Simulation summary

HISS gives H interstitial in 10:1:1 (In:Ga:Zn) amorphous In-Ga-Zn oxide (remark: a learned potential made the glass; not checked against measurements; some of its traps are shallow in r2SCAN, and may ionise in a larger cell) a standard deviation over sites of the energy difference ΔE (hydroxyl adjacent to two trapped electrons minus hydride) at charge -1 of 0.41 eV. r²SCAN with semicore states gives an O atom (bonded to 2 Ga and 1 Zn at 1.83 to 1.99 Å) (the higher in coupling of 2 such) in amorphous In-Ga-Zn oxide (In:Ga:Zn = 1:3:2) (defect-free, quenched sample 4) (remark: such values missed their lab check; a learned potential made the glass) a nuclear quadrupole coupling constant C_Q of ¹⁷O of 5.27 MHz. HISS predicts that Mo on In's site in bixbyite In2O3 (space group Ia-3) (on the In site with 6 O neighbours at a mean 2.19 Å, net spin 0 μB at charge +3 and 1 μB at charge +2) (remark: the host also self-traps holes; such barriers missed their lab check, and real ones can be far lower) has a classical barrier for hole capture at charge state +2 (configuration-coordinate diagram) of 0.18 eV and an activation barrier for capture of a hole at charge +2, Marcus model of 0.15 eV. ωB97M-V/SMD//B3LYP-D4 with no outer waters predicts that the aqueous conversion of [Pb(H2O)6]²⁺ (distorted pentagonal pyramidal, singlet) to [Pb(H2O)5]²⁺ (square pyramidal, singlet) (balanced by liquid water) (remark: not checked against measurements) has a ΔG°(25 °C) of -4.6 kJ/mol. scalar-relativistic ωB97M-V predicts that an isolated system of one neutral yttrium atom and one neutral cadmium atom (lowest electronic state found, classical scattering by the repulsive part of the potential, by centre-of-mass energy) (remark: not checked against measurements) has a momentum-transport cross section for collisions at 100 eV of 5.07 Å², a momentum-transport cross section for collisions at 300 eV of 3.17 Å², a momentum-transport cross section for collisions at 1000 eV of 1.80 Å² and a momentum-transport cross section for collisions at 3000 eV of 0.955 Å². hybrid DFT (HSE06) predicts that oxygen vacancy in W(110)/amorphous HfO2/W(110) capacitor stack (1.2 Å from the electrode's outer plane at interface 1, at a site bonded to 1 Hf + 3 W, 8.8×10¹³ per cm²) (remark: one site in one model; not checked against measurements) has an E_form (EF = electrode Fermi level, μ referenced to molecular O2) of 3.99 eV, an energy cost of moving oxygen from this site to an interstitial site deep in the electrode (negative when favourable) of 4.50 eV and a ΔE for O transfer from this site to the nearest interface (negative = exothermic) of -0.38 eV. B2GP-PLYP-D3(BJ)//ωB97X-D3(BJ) predicts that the gas-phase dissociative ionization e⁻ + As(OMe) → As⁺ + OCH3 + 2 e⁻ (remark: not checked against measurements; an atom's spin-orbit lowering may be too small) has a thermodynamic energy threshold E_thr at 0 K of 12.41 eV. r²SCAN+rVV10 predicts that the reaction CH3* → CH2* + H* (decomposition of an adsorbed fragment; the group's H moves to a surface Si atom that is two bonds from its site, and its C atom bonds to a surface Si atom that is bonded to its site) at the two atoms of one dimer (Si-CH3 and Si-H) on otherwise bare Si(001)-(2×1) (2.36 nm² cell) (remark: a bare dimer is flat rather than buckled in some state; a state with two lone dangling bonds may have a lower, spin-polarized form) has a ZPE(final state) − ZPE(initial state) of -0.07 eV. ωB97M-V//PBE0-D3(BJ) predicts that gaseous GaCp has a spin multiplicity 2S+1 of the electronic ground state of 1. DFT (LDA) predicts that Al-substituted BaTiO3 perovskite (2 Al replacing Ti, 1 O vacancy, 8-f.u. cell) (lowest arrangement found, stress-free, space group P4mm, pseudocubic axes a ≤ b ≤ c) (remark: not checked against measurements) has a cell parameter a of 3.889 Å, a lattice parameter b of 3.889 Å, a unit-cell edge length c of 4.007 Å, a Vf.u. of 60.60 Å³ and a mean octahedron–anion–octahedron bond angle of 173.8 deg. r²SCAN on r²SCAN+rVV10 geometries predicts that a C atom (in CH2O; bonded to 2 H and O, and to O of the surface) of reacted HCHO (turned into CH3O2 (with OH from the slab, on Si)) on α-cristobalite SiO2(101) surface with 4.9 single silanol groups per nm² (coverage 0.61 per nm²) (remark: other products may be lower) has a Bader charge on C in the ground state of 1.09 e, a Bader charge on core-ionised C, counting the hole's positive charge of 0.01 e and a screening electrons gained by the adsorbate with the core hole (Bader count, which overstates charge transfer) of 0.65. ωB97M-V//ωB97X-D3(BJ) predicts that the gas-phase dissociative ionization e⁻ + Ru(allyl)(cod) → Ru(allyl)⁺ + cod + 2 e⁻ (cod: 1,5-cyclooctadiene) (remark: not checked against measurements) has a thermodynamic energy threshold E_thr at 0 K of 9.42 eV. HISS predicts that a-InGaZnO (In:Ga:Zn = 1:2:1) with one O atom replaced by N (at an O site originally bonded to Ga at 1.86 Å, In at 2.06 Å, In at 2.16 Å) (remark: a learned potential made the glass; not checked against measurements, and a related check on crystals missed; a single hole may be bound too weakly; one site in one model; may include the glass's own relaxation) has a trap depth Ec − Et (0/+) of 1.75 eV, a trap depth Ec − Et (−/0) of 0.95 eV, a trap level Et − Ev (0/+) of 1.88 eV and a trap level Et − Ev (−/0) of 2.68 eV. r²SCAN+rVV10 predicts that Se on W's site in free-standing monolayer WSe2 (2H) under 4% biaxial tension (remark: such values missed their lab check) has a trap level Et − Ev (0/+) of -0.14 eV, a trap depth Ec − Et (0/+) of 1.25 eV, a CTL (+1/0) w.r.t. vacuum of -5.54 eV, a trap level Et − Ev (−/0) of 1.13 eV, a trap depth Ec − Et (−/0) of -0.01 eV and a CTL (0/-1) w.r.t. vacuum of -4.28 eV. ωB97M-V//ωB97X-D3(BJ) gives the EI fragmentation GaF2(NH2) + e⁻ → [NH2]⁺ + GaF2 + 2e⁻ (gas phase) (remark: not checked against measurements) a thermodynamic energy threshold E_thr at 0 K of 14.80 eV. PBE0-D3(BJ)/SMD//B3LYP-D4 predicts that the aqueous cleavage of the Ge-Sn bond of Ge(OH)3-SnH3 (a cluster model of GeSn) by OH⁻ (3 further explicit waters, etchant at 1 mol/L, associative path) (remark: this method missed its lab check) has a ΔG of the product complex vs. separated reactants (25 °C) of 23.5 kJ/mol. PBEsol + Landauer transport gives the Σ29 (423)[11-2] symmetric tilt grain boundary in CsCl-type IrAl (remark: the same calculation in r2SCAN missed its lab check on pure metals' clean boundaries; may not be converged) a resistance-area product of 8.08 fΩ m², an electron reflection coefficient R (mean) of 72.5 % and an areal Landauer conductance of 0.08973 ×10¹⁵ S/m². DFT (r2SCAN) predicts that an O atom (bonded to 1 In, 2 Ga and 1 Zn; 2.70 Å from the defect) at interstitial H (charge -1; as H on metal; nearest metals Ga at 1.6 Å, Zn at 1.8 Å, Ga at 2.9 Å, In at 3.0 Å and Ga at 3.2 Å) in amorphous InGaZnO4 (remark: not checked against measurements; a learned potential made the glass; usually not the lowest form at this charge; without the cell's charged background, about 0.2 eV higher per unit of positive charge; with the core hole its sign may differ) has an initial-state oxygen 1s core-electron binding energy minus its mean value in the film without defects of -0.09 eV and a defect-induced initial-state shift in the O 1s binding energy of the same atom of -0.46 eV. ωB97M-V//ωB97X-D3(BJ) predicts that the gas-phase dissociative electron attachment e⁻ + GeCl4(NHMe2) → GeCl3(NHMe2)⁻ (as loosely held pieces) + Cl (remark: not checked against measurements) has a thermodynamic energy threshold E_thr at 0 K of -0.10 eV. r²SCAN+rVV10 gives the reaction Hf(MeCp)2Me2 → C14H19Hf* + H* (by C-H scission; Hf(MeCp)2Me2 = dimethylbis(methylcyclopentadienyl)hafnium) at a full inhibitor layer of aniline (bound by aniline → C6H6N* + ½ H2; 2.0 per nm²) on clean W(110) (1.48 nm² cell) (remark: not checked against measurements) an energy change of reaction from isolated reactants to adsorbed products of -1.44 eV. LAK + Boltzmann transport with a constant mean free path gives tetragonal Al5Ni2Zr (space group I4/mmm) (r2SCAN structure) (remark: the same calculation in r2SCAN missed its lab check; so anisotropic that a polycrystal's value can lie far from the mean) an apparent Hall density at T = 295 K based on the magnitude of the average RH of 2.77 ×10²² cm⁻³ and a Hall mobility per nm of mean free path at 295 K of 1.33 cm²/(V s). DFT (r2SCAN) predicts that an O atom (bonded to 2 In, 1 Ga and 1 Zn at 2.03 to 2.22 Å) in amorphous indium gallium zinc oxide with an atomic ratio of In:Ga:Zn = 2:1:1 (defect-free, quenched sample 1) (remark: such values missed their lab check; a learned potential made the glass) has a nuclear quadrupole coupling constant C_Q of ¹⁷O of -2.97 MHz and an asymmetry ηQ of the quadrupole coupling tensor of 0.24. r²SCAN+rVV10 gives the reaction Si-C + NH3 → Si-NH2 + H-C of one molecule with one Si-C bond in a-SiC:H (42 at.% H, Si40C44H60) (at one 1.91 Å bond picked for a low transition state and for a low product, with the attacked Si bonded to 1 H and 3 C, and the leaving C to 1 H and 3 Si at angles of 101°, 103° and 131° to the bond) (remark: the glass is a bond-switching model) a ZPVE contribution to the reactant-complex energy (w.r.t. the infinitely separated molecule and glass) of 0.09 eV, a zero-point energy (ZPE) contribution to the transition state energy, referenced to the isolated molecule and the empty glass of 0.09 eV and a ZPE-corrected minus uncorrected reaction energy (both measured from the free gas and the empty glass) of 0.09 eV. DFT (r2SCAN) predicts that orthorhombic Ga2Mg5 (space group Ibam) (axes c < a < b) has an a-axis lattice constant of 6.943 Å, a lattice parameter b of 13.566 Å and a cell parameter along the c axis of 5.993 Å. Experimentally, it has a = 7.017, b = 13.708, c = 6.02 Å (diffraction, on the paper's own axes). PBEsol + Boltzmann transport with a constant mean free path predicts that beta-Sr2GeN2 (r2SCAN structure, axes a < b < c) (remark: the same calculation in r2SCAN missed its lab check; its Fermi surface is small, so slight doping could change this greatly; the mean Hall coefficient's sign depends on the scattering that is assumed; so anisotropic that a polycrystal's value can lie far from the mean) has an apparent Hall density at T = 295 K based on the magnitude of the average RH of 0.0638 ×10²² cm⁻³ and a Hall mobility per nm of mean free path at 295 K of 3.10 cm²/(V s). DFT (r2SCAN) predicts that the Ta(Al) defect in AlN (in its lowest form at each charge) (remark: not checked against measurements) has a charge-state +2 relaxation volume, Fermi level pinned to the valence band edge of 6.7 Å³, a relaxation volume of the defect with charge +2, electron chemical potential at the CBM of 20.2 Å³, a change in formation energy per unit tensile biaxial strain in the (001) plane for charge state +2 with the Fermi level at the valence band maximum of 17 meV/% and a first derivative of the defect formation energy with respect to tensile strain, [100] uniaxial stress, q = +2, Fermi level pinned at the top of the valence band of 6 meV/%. r²SCAN-D4/SMD//B3LYP-D4 gives the aqueous cleavage of the Si-Si bond of SiF-Si across the dimer of a nine-atom cage cut from Si(100) and capped with H (a cluster model of silicon) by water (3 further explicit waters, in pure water, direct path with no adduct) (remark: this method missed its lab check; the change with temperature is unreliable; a lower path may exist) a log10 of the pseudo-first-order Eyring rate constant per bond in s⁻¹ at 80 °C in pure water of -0.5 and a log10 of the pseudo-first-order Eyring rate constant per bond in s⁻¹ at 160 °C in pure water of 0.4. r²SCAN+rVV10 predicts that perovskite CaTiO3 with 1 Ti for Ca and 1 Ca vacancy in 8 formula units (lowest arrangement found, stress-free, space group Pmm2) (remark: not checked against measurements) has a mean bond distance around Ca of 2.444 Å, a minimum bond length around Ca of 2.254 Å, an effective coordination number (ECN) of calcium of 7.7, a maximum displacement of calcium atoms from their ideal sites of 0.62 Å, a mean bond distance around Ti of 1.938 Å and a minimum bond length around Ti of 1.788 Å. r²SCAN+rVV10 predicts that Mo_4/Gr (lowest form found, unreacted with the surface) (remark: this method missed its lab check) has a binding energy per atom relative to isolated adatoms (positive = bound) of 2.20 eV, an E_f/atom, referenced to the bulk metal of 3.50 eV, an energy released per atom on forming the adsorbed cluster from free gas-phase atoms (positive if exothermic) of 2.49 eV and a ΔE of fission into supported clusters of size 2 and 2 of 3.68 eV. transition-state theory on rev-vdW-DF2//r²SCAN+rVV10 gives the reaction O-H* + WOCl4 → O-WOCl3* + HCl on amorphous Al2O3 surface bearing 7.2 OH groups per nm² (1.11 nm² cell, gas at 10 Pa) (remark: not checked against measurements; one patch of a glass that a learned potential made; other bonds change too; the slab has a lower form) an Arrhenius-form activation energy for release of the gaseous product from the surface at 250 °C of 0.34 eV and a base-10 logarithm of the product desorption rate constant in s⁻¹ at 250 °C of 11.0. DFT (LDA) gives polar orthorhombic HfO2 with Ti substituting for 6.25% of the cations ((111) film at 0% biaxial strain, one quasi-random Hf30Ti2O64 cell, single domain, axis 1 the long one and 3 along the polarization as counted from fluorite) (remark: not checked against measurements) a d33,f along the film normal of -0.94 pm/V. ωB97M-V//r²SCAN+rVV10 predicts that the reaction [C4H9S]* + HfCl4 → Cl* + [C4H9S]HfCl3 at a full inhibitor layer of butanethiol (bound by BuSH + OH* → C4H9S* + H2O; 3.0 per nm²), less one molecule per cell, on monoclinic ZrO2(-111), hydroxylated (4.5 bridging OH per nm²) (1.33 nm² cell) (remark: not checked against measurements) has a net reaction energy with reactants and products at infinite separation of 0.62 eV.